r2SCAN run on In2GaP2As in Cm, Hg substituting for In (next to 1 As and 3 P), 1 in 12 finished: lattice constant a = 13.64 Å, unit-cell parameter b = 4.074 Å, c-axis length = 5.872 Å, avg. dopant–NN distance (4 neighbors) = 2.565 Å, volume change per atom = -0.236 %
r2SCAN run on L12 Rh₃Ti, Re_{Ti} center, 25% Re-doped finished: lattice constant a = 3.818 Å, avg. dopant–NN distance (12 neighbors) = 2.676 Å, volume change per atom = -0.212 %
r2SCAN+D3(BJ) run on Hf2TaS4Se2 in P-1, Cl substituting for Se, 1 in 8 finished: lattice constant a = 3.558 Å, unit-cell parameter b = 6.053 Å, c-axis length = 9.451 Å, avg. dopant–NN distance (3 neighbors) = 2.690 Å, volume change per atom = -0.374 %
r2SCAN run on AlZn₂Cu₅ in I4/mmm finished: lattice constant a = 3.735 Å, c-axis length = 14.05 Å, crystallographic density Dx = 8.054 g/cm^3, average nearest-neighbor distance ⟨dNN⟩ = 2.555 Å, shortest interatomic contact = 2.554 Å
HSE06 run on AlGaBN₃ in Cmc2₁ finished: lattice constant a = 2.938 Å, unit-cell parameter b = 15.42 Å, c-axis length = 4.792 Å
HSE06+D3 run on HgO in P3221 finished: lattice constant a = 3.674 Å, c-axis length = 8.855 Å; vs experimental value: a = 3.577, c = 8.681 Å (trigonal)
r2SCAN run on CoCuAl2 in Fm-3m finished: lattice constant a = 5.778 Å
r2SCAN run on Ru₂MgGe₂ in P4/mbm, Au_{Ru} center, site fraction 1/12 finished: lattice constant a = 7.199 Å, c-axis length = 2.919 Å, avg. dopant–NN distance (6 neighbors) = 2.721 Å, volume change per atom = 1.835 %
r2SCAN run on Y2Pt3AgGe4 in P-4m2 finished: lattice constant a = 4.271 Å, c-axis length = 10.26 Å
r2SCAN run on ZnHg₄Cd₂Te₇ in Cm finished: lattice constant a = 7.961 Å, unit-cell parameter b = 13.79 Å, c-axis length = 26.48 Å
r2SCAN run on Al₄Pt₂TaTi in Pmm2 finished: lattice constant a = 3.691 Å, unit-cell parameter b = 3.942 Å, c-axis length = 8.488 Å, crystallographic density Dx = 9.775 g/cm^3, average nearest-neighbor distance ⟨dNN⟩ = 2.701 Å, avg. distance from Al to its 12 NNs = 2.815 Å
r2SCAN run on IrTi₂Ge₂ in C2/m, Zn_{Ge} center (4-fold site), site fraction 1/12 finished: lattice constant a = 9.637 Å, unit-cell parameter b = 3.896 Å, c-axis length = 9.439 Å, avg. dopant–NN distance (4 neighbors) = 2.482 Å, volume change per atom = -0.109 %
r2SCAN run on BiZn₂Y₅ in I4/mcm, Li_{Zn} center, site fraction 1/8 finished: lattice constant a = 8.162 Å, c-axis length = 12.95 Å, avg. dopant–NN distance (9 neighbors) = 3.111 Å, volume change per atom = 0.443 %
PBEsol run on L21 SnCo₂Hf finished: lattice constant a = 6.172 Å; vs experimental value: a = 6.216 Å (polycrystal, powder XRD)
r2SCAN run on CsCuC2 in P42/mmc, P substituting for C, 1 in 16 finished: lattice constant a = 4.930 Å, c-axis length = 9.329 Å, mean dopant–nearest-neighbour distance = 1.626 Å, volume change per atom = 0.803 %
HSE06 run on CuK₂P in Cmcm, Ni_{Cu} center, site fraction 1/8 finished: lattice constant a = 9.881 Å, unit-cell parameter b = 7.417 Å, c-axis length = 5.811 Å, avg. dopant–NN distance (2 neighbors) = 2.244 Å, volume change per atom = 0.004 %